Simulation summary

Within SevenNet-0 (machine-learned potential), VW2TaO8 (space group Cmm2) (remark: doubtful: it relaxed to a cell whose proportions differ from the given one's by over 8%) is found to have a lowest optical-branch frequency at the BZ center (negative for an imaginary mode) of 83.57 1/cm.
In experiments on unstrained Cr3Si (A15, Pm-3n), the band gap is 0 eV (metallic, no gap). Cr3Si (space group Pm-3n) (+2% biaxial strain in the (110) plane) was studied in SCAN, where its computed band gap E_g equals 0.00 eV.
Within rev-vdW-DF2, SnGeTe2 (space group R3m) is found to have an atomic volume of 31.1 Å³ per atom.
Measurements on unstrained Si3N4 (P63/m) find a volume of 10.40 Å³/atom (295 K, diffraction). beta-Si3N4 (space group P63/m) (+2.4% uniaxial strain along [1-100]) was studied in GFN1-xTB (tight binding), where its atomic volume equals 11.4 Å³ per atom.
FeCoPdNi (space group Pmmm) was studied in GGA-PBEsol, where its a equals 3.559 Å, its b lattice parameter equals 3.582 Å, its c-axis length equals 3.692 Å, its theoretical density equals 9.873 g/cm³, its nearest-neighbor distance averaged over all atoms equals 2.525 Å and its shortest Ni nearest-neighbour distance equals 2.525 Å.
Within SevenNet-l3i5 (machine-learned potential), TiNbVN3 (space group Imm2) is found to have a bulk modulus B of 319 GPa.
Within PET-OMat-S (machine-learned potential), YSc4InN6 (space group Cm) is found to have a bulk modulus B of 179 GPa.
Within r²SCAN, ScAlP2 (space group P3m1) is found to have an atomic volume of 23.3 Å³ per atom.
When ScN (Fm-3m) is measured, a = 4.44 Å (diffraction). rock-salt scandium(III) nitride (space group Fm-3m) was studied in r²SCAN, where its nearest-neighbor distance averaged over all atoms equals 2.254 Å, its a equals 4.508 Å and its average nearest-neighbor distance at the 6-coordinate Sc site equals 2.254 Å.
Within GGA-PBEsol, Li2TaNbO6 (space group R3) is found to have an atomic volume of 10.5 Å³ per atom.
Within PBE0@PBE, Cd3ZnS4 (space group P3m1) is found to have a computed minimum direct band gap of 3.008 eV.
Within GGA-PBEsol, Al2PAs (space group R3m) is found to have a lowest optical-branch frequency at the BZ center (negative for an imaginary mode) of 61.28 1/cm.
Within r²SCAN, MnCoPtNi (space group Pmmm) is found to have a DOS near E_F (about ±0.2 eV) of 0.540 states/eV per atom, a degree of spin polarisation around E_F of -34.69 % and a maximum spin magnetic moment on a single atom of 3.711 μB.
Within WC, Co (space group Fd-3m) (remark: doubtful: it includes the strain energy of another functional's geometry) is found to have an E − E_hcp of 234.4 meV per atom.
Within GGA-PBE, lutetium(III) oxide (space group R-3) (remark: doubtful) is found to have an a of 5.727 Å, a c-axis length of 15.62 Å and an average nearest-neighbor distance at the 6-coordinate Lu site of 2.262 Å.
Mg3ZnS4 (space group C2/m) (biaxially strained by +1.2% in the (010) plane) was studied in GGA-PBEsol, where its atomic volume equals 17.3 Å³ per atom.
Measurements on CsSnI3 (Pm-3m) find a = 6.219 Å (α, cubic perovskite, high-temperature phase, stable above 426 K). α-caesium tin iodide (space group Pm-3m) was studied in r²SCAN, where its a equals 6.243 Å, its theoretical density equals 4.316 g/cm³, its nearest-neighbor distance averaged over all atoms equals 3.380 Å, its shortest I nearest-neighbour distance equals 3.121 Å and its longest I bond length in the first coordination shell equals 3.121 Å.
Ga5AlN4P2 (space group Cm) (biaxially strained by +2% in the (001) plane) was studied in GGA-PBE, where its a equals 12.99 Å, its b lattice parameter equals 3.491 Å, its c-axis length equals 8.065 Å, its theoretical density equals 4.670 g/cm³, its nearest-neighbor distance averaged over all atoms equals 2.044 Å and its shortest Ga nearest-neighbour distance equals 1.962 Å.
Within GGA-PBE, NbWO4 (space group Cmmm) is found to have an E_f of -2.19 eV atom⁻¹.
Pb2HfTiO6 (space group Pmm2) was studied in GGA-PBEsol, where its lowest optical-branch frequency at the BZ center (negative for an imaginary mode) equals -35.01 1/cm.
Within GGA-PBE, Lu2Fe2In (space group P4/mbm) is found to have an a of 7.021 Å and a c-axis length of 3.995 Å.
HfTaCN (space group P3m1) (at the lattice parameters of HfWCN) was studied in r²SCAN, where its computed band gap E_g equals 0.00 eV.
When unstrained GeBi4Te7 (P-3m1) is measured, the band gap is 0.21 eV (electrical resistivity). Within rVV10, GeBi4Te7 (space group P-3m1) (-2.25% uniaxial strain along [1-100], other dimensions held) is found to have a computed band gap E_g of 0.37 eV.
Within LDA, Sn2Si4C5Ge (space group Pm) is found to have a computed band gap E_g of 0.00 eV.
An ultrathin sheet of Cd2SSe was studied in PBE0@PBE, where its computed band gap E_g equals 1.66 eV.
GeSi5N8 (space group Pm) (biaxially strained by +0.75% in the (001) plane) was studied in GFN1-xTB (tight binding), where its directional harmonic mean hole mass ⟨1/m_h*⟩⁻¹ equals 1.818 mₑ, its total energy per atom referenced to zero strain equals 1.289 meV per atom and its direction-averaged in-plane stress σ_ip (positive for tension) equals 2.368 GPa.
GaNO4 (space group I-4) was studied in HSE06@PBE, where its computed minimum direct band gap equals 6.934 eV.
SrNb3C6 (space group R3m) (on the lattice of SrNb3O6) was studied in GGA-PBE, where its DOS near E_F (about ±0.2 eV) equals 0.280 states/eV per atom.
Within HSE, an ultrathin sheet of Sc2SeTe2 (remark: doubtful) is found to have a conduction band minimum below the vacuum level of 4.40 eV.
MgZnO2 (space group Pmmn) was studied in r²SCAN, where its conduction-band effective mass equals 0.30 mₑ.
Within HSE06@PBE, Li16Ta2N8O (space group R-3) is found to have a computed minimum direct band gap of 4.615 eV.
W2ReO9 (space group P-3m1) was studied in MACE-MPA-0 (machine-learned potential) (remark: without LO-TO splitting), where its highest phonon wavenumber at q = 0 (without LO–TO splitting) equals 989 1/cm.